We ran r2SCAN on ScAgSnS$_{3}$ (Cmc2$_{1}$, orthorhombic) and found that its hole mass (harmonic mean over directions) is 0.622 m_e and its highest zone-centre vibration of the computed cell is 348.0 cm⁻¹.
When MnCoP4 (P2/m) (on the lattice of MnRuP4) is calculated with PBEsol, the net moment is 0.13 μB per atom.
When B19 WIr is calculated with PBEsol, the volume is 14.7 Å³ per atom. In the lab, it shows a volume of 14.78 Å³/atom (diffraction).
When Cd$_{2}$Hg$_{2}$ZnSe$_{5}$ (Cm, monoclinic) (biaxially strained by -0.75% in the (001) plane) is calculated with PBEsol, the volume is 27.0 Å³ per atom.
When Sr$_{2}$Ag$_{2}$PAs (P-6m2, hexagonal) is calculated with r2SCAN0, the calculated smallest direct gap is 1.566 eV.
We ran r2SCAN on Fr$_{2}$ZnTe$_{2}$ (Ibam, orthorhombic) and found that its lattice constant a is 8.014 Å, its lattice constant b is 15.59 Å, its lattice constant c is 7.230 Å, its density is 5.637 g/cm³ and its mean distance to the nearest neighbour is 3.185 Å.
We ran PBEsol on potassium bismuth double tungstate (KBiW$_{2}$O$_{8}$) (I-4, tetragonal) and found that its shear modulus (Hill average) is 25.65 GPa, its Young's modulus (Hill average) is 69.10 GPa, its elastic constant C11 is 113.2 GPa, its elastic constant C12 is 77.60 GPa and its elastic constant C13 is 50.39 GPa.
When Sb$_{3}$GaN$_{2}$As$_{2}$ (Amm2, orthorhombic) (lattice fixed to that of In$_{3}$GaN$_{2}$As$_{2}$) is calculated with PET-OMAD-S (machine-learned potential) (remark: without LO-TO splitting), the top optical phonon is 368 cm⁻¹.